Calculated properties

Q: What does r2SCAN give for Ca3NiPd (C2/m)?
A: The cell volume per atom is 25.5 Å³/atom.

Task: estimate the r2SCAN result for Mg2BeC (P63/mmc).
Answer: enthalpy of formation 0.08 eV per atom

Task: estimate the r2SCAN result for BaSnN2 (R-3m).
Answer: cell volume per atom 15.9 Å³/atom

Q: What does r2SCAN give for RbAu3 (P-62m)?
A: The density ρ is 9.24 g cm⁻³, the energy relative to the most stable decomposition products is 32 meV atom⁻¹, the E_coh per atom is 3.00 eV per atom and the Fermi-level density of states is 0.28 per eV per atom.

Task: estimate the r2SCAN+rVV10 result for InS (I4/mmm).
Answer: conduction-band density of states effective mass 0.83 mₑ, smallest principal value of the conduction-band effective mass tensor 0.14 mₑ, heaviest principal electron mass 0.95 mₑ, interband spacing to the next-higher band at the electron band edge 4.08 eV, hole density-of-states effective mass 0.73 mₑ and hole effective mass in the lightest direction 0.22 mₑ
In experiments on InS (orthorhombic, Pnnm), the electron mass is 0.4 m_e.

Task: estimate the r2SCAN+D4 result for Al2CF2 (P-3m1).
Answer: cell volume per atom 10.4 Å³/atom

Q: What does HSE06 give for TlCuSn4Te5 (I-4)?
A: The calculated lowest direct bandgap is 0.66 eV.

Task: estimate the Boltzmann transport at a constant relaxation time (r2SCAN's bands fitted to HSE06's, with spin-orbit coupling) result for LiH (Fm-3m) (temperature: 600, bands: hse06, doping: 20).
Answer: p-type Seebeck coefficient S (CRTA, p = 10²⁰ cm⁻³, T = 600 K) 319 μV/K, inertial (conductivity) effective mass at 600 K with 10²⁰ holes/cm³ 0.49 mₑ, p-type Fermi surface complexity factor N_v*K* at 10²⁰ cm⁻³ and 600 K 13.2, power factor S²σ at optimal hole doping at 600 K for a relaxation time of 10 fs 110.0 μW/(cm K²), maximum p-type power factor along the best axis at 600 K (τ = 10 fs) 110.0 μW/(cm K²) and peak σS² along the most favourable axis relative to σS² along the least favourable axis at equal p-type doping (600 K) 1.0

Q: What does r2SCAN+rVV10 give for TlSe-type InGaTe2 (I4/mcm) (remark: only rough, in a semimetal)?
A: The second-largest principal plasma energy ħω_p as a fraction of the largest is 1.

Q: What does r2SCAN+rVV10 give for Sr3InRhO6 (R-3c)?
A: The cell volume per atom is 13.7 Å³/atom.

Q: What does r2SCAN give for ordered LiMgHg0.5Cd2.5 (Amm2)?
A: The width of the energy window where the principal components of Re ε differ in sign is 0.00 eV, the metric chroma (C*) is 1, the lightness in CIE L*a*b* colour space is 91, the redness (a*) is 0.00, the colour coordinate b* is 0.00 and the minimum plasma energy over polarizations is 5.85 eV.

Q: What does r2SCAN+rVV10, for the best-conducting or the mean polarisation give for Y6B7F6 (Amm2)?
A: The lowest plasmon energy ħω_p (highest-conductivity or averaged polarization) is 1.97 eV.

Task: estimate the r2SCAN result for Zr3Fe8Cd (R3m).
Answer: total magnetic moment per atom 1.29 μB per atom

Q: What does linear response in PBEsol give for Ru2Pd2Be3 (I4/mmm)?
A: The electron-phonon coupling parameter λ_el-ph is 0.49.

Task: estimate the r2SCAN result for Ho5Mg3P5S2 (P3m1) (remark: 4f levels left out).
Answer: calculated E_g 0.00 eV

Task: estimate the r2SCAN result for CsRbSeO4 (C2/m).
Answer: cell volume per atom 20.6 Å³/atom

Task: estimate the rev-vdW-DF2 result for umangite (Cu3Se2).
Answer: enthalpy of formation -0.12 eV per atom
When Cu3Se2 (P-421m) is measured, the formation enthalpy is -94.6 kJ/mol, or -0.1961 eV/atom (powder, 298.15 K, EMF).

Task: estimate the a learned potential, on a structure that the potential relaxed and DFT didn't result for BaCaPt2 (P-6m2).
Answer: MLIP-relaxed volume (no DFT relaxation) 26.94 Å³/atom, MLIP formation energy (MLIP-relaxed structure, no DFT relaxation) -0.675 eV per atom and ML-potential decomposition energy (negative if stable, structure relaxed by the potential and not by DFT) 92 meV atom⁻¹

Task: estimate the r2SCAN with independent particles and HSE06's gap, at 589 nm result for KMoAsO6 (P312).
Answer: birefringence Δn at 589 nm for a photon energy below the direct gap 0.240 and refractive index at 589 nm (for photon energies below the direct gap) 2.11

Task: estimate the r2SCAN result for LiTmCuF6 (P312).
Answer: density ρ 5.50 g cm⁻³ and energy relative to the most stable decomposition products 59 meV atom⁻¹

Task: estimate the an optimally tuned hybrid with spin-orbit coupling result for Li3AgCr2O8 (P-4).
Answer: calculated E_g 4.77 eV

Task: estimate the r2SCAN+rVV10 result for SbOCl (C2/c).
Answer: enthalpy of formation -1.31 eV per atom
Experimentally, SbOCl (P21/c) has a formation enthalpy of -374 kJ/mol (single crystal, 298 K).

Q: What does r2SCAN+rVV10 give for HfMoTe (P4/nmm)?
A: The density ρ is 10.20 g cm⁻³, the E_coh per atom is 5.48 eV per atom and the Fermi-level density of states is 0.264 per eV per atom.

Task: estimate the r2SCAN result for Li2MnSn (F-43m).
Answer: cell volume per atom 17.6 Å³/atom